Calculated properties

compound; space group; case; measured; theory; remark; result
orthorhombic FeNi₂; Cmcm; -; -; LAK; doubtful: it includes the strain energy of another functional's geometry; energy difference ΔE with respect to the I4/mmm ordered configuration -41.51 meV/atom
α-PbO2-type GeO₂; Pbcn; -; bulk modulus 256 GPa (powder, diamond-anvil X-ray diffraction); GGA-PBEsol; -; B0 240 GPa
BiIn3O6; R3; -; -; GGA-PBE; -; heat of formation -1.4 eV/atom
TaTi2VO8; Pmmm; on the lattice of TaTi2NbO8; -; BLYP; -; magnetization M 0.2 μB per atom
monoclinic NbW₃S₈; Cm; -1% [010] uniaxial strain; -; r2SCAN+D3(BJ); -; "density of states within about 0.4 eV of the Fermi energy 0.288 states/eV per atom; ΔE vs. the undeformed cell 1.415 meV/atom; uniaxial stress (+ tensile, − compressive) -2.296 GPa"
monoclinic In₅AlP₆; Pm; +2% biaxial (001) strain at constant perpendicular cell length; -; PET-MAD-S 1.6+D3(BJ) (machine-learned potential); -; "ΔE vs. the undeformed cell 9.798 meV/atom; avg. in-plane stress (+ = tension) 3.084 GPa"
GaBNSb; P3m1; +3.6% shear strain between [11-20] and [1-100]; -; GGA-PBEsol; -; "mean NN distance 1.849 Å; minimum distance from B to its nearest neighbors 1.554 Å; largest B–ligand distance in the first coordination shell 1.554 Å"
tetragonal CoRh; P4/mmm; -; -; GGA-PBEsol; -; calculated energy gap 0.0 eV
Mn₂AlB₂ MAB phase; Cmmm; -2.4% [100] uniaxial strain; unstrained Mn2AlB2 (Cmmm): ordered moment 0.71 μB (for Mn, 1.6 K, neutron powder diffraction); GGA-PBE; -; "density of states within about 0.2 eV of the Fermi energy 0.487 states/eV per atom; degree of spin polarisation around EF 41.97 %; maximum local spin moment 0.470 Bohr magnetons; ΔE vs. the undeformed cell 5.722 meV/atom; uniaxial stress (+ tensile, − compressive) -8.548 GPa"
tetragonal Sc₂AgCuCl₈; P4̄; +3% (110) biaxial strain; -; GGA-PBE; -; CBM effective mass 1.21 m₀
tetragonal CaSi₂; -; -; CaSi2 (C12, R-3m): formation enthalpy -151 kJ/mol (298 K); GGA-PBEsol; -; heat of formation -0.4 eV/atom
tetragonal LiBPbO₄; I4̄; -; -; SevenNet-l3i5+D3(BJ) (machine-learned potential); -; "elastic stiffness coefficient c44 36.51 GPa; VRH Poisson's ratio 0.314; longitudinal wave velocity of the polycrystalline aggregate 4.370 km/s; polycrystalline transverse sound velocity 2.276 km/s; θD^el 332.9 K"
orthorhombic NaNbO₃; Amm2; -; NaNbO3 (Pbcm): formation enthalpy -1315.9 kJ/mol (298 K); GGA-PBEsol; -; heat of formation -2.6 eV/atom
trigonal MoReSn₂S₈; P3m1; -; -; DFT-LDA; doubtful: it includes the strain energy of another functional's geometry; heat of formation -0.4 eV/atom
rhombohedral BaPbCl₆; R3̄m; -; -; WC; doubtful: it includes the strain energy of another functional's geometry; heat of formation -1.4 eV/atom
tetragonal ordered AlP₀.₅Sb₀.₅; P4̄m2; -; -; GGA-PBE; -; heat of formation -0.3 eV/atom
Ba3Zr2TiO9; P4/mmm; -; -; GGA-PBEsol; -; "cell parameter a 4.128 Å; c-axis lattice parameter 12.30 Å; density 6.232 g cm⁻³; mean NN distance 2.197 Å"
hexagonal ScNbB₄; P6/mmm; -; -; GGA-PBEsol; -; "elastic stiffness coefficient c33 435.8 GPa; elastic stiffness coefficient c44 254.9 GPa; VRH Poisson's ratio 0.127; longitudinal wave velocity of the polycrystalline aggregate 10.38 km/s; polycrystalline transverse sound velocity 6.783 km/s; θD^el 1051 K"
rhombohedral Ga₇P₆As; R3m; [0001], [11̄00] shear strain component = +6.75%; -; GFN1-xTB (tight binding); -; "ΔE vs. the undeformed cell 11.35 meV/atom; shearing stress (τ) 2.419 GPa"
tetragonal ordered Ge₀.₇₅Si₀.₂₅; P4̄m2; -; -; GGA-PBE; -; heat of formation 0.0 eV/atom
wurtzite AlP; -; [112̄0], [0001] shear strain component = +2.25%; unstrained AlP (F-43m): smallest direct gap 3.62 eV (experimental value from Madelung's handbook); HSE; -; calculated Eg^dir 3.243 eV
MnBiSbTe4; -; sheet; -; GGA-PBE; -; CBM depth below vacuum 4.0 eV
rhombohedral YAgOSe; R3m; -; -; SevenNet-0 (machine-learned potential); -; "elastic stiffness coefficient c44 20.49 GPa; VRH Poisson's ratio 0.369; longitudinal wave velocity of the polycrystalline aggregate 3.841 km/s; polycrystalline transverse sound velocity 1.750 km/s; θD^el 221.9 K"
ZrSeTe; P3m1; -; -; vdW-DF-C09; -; calculated energy gap 0.0 eV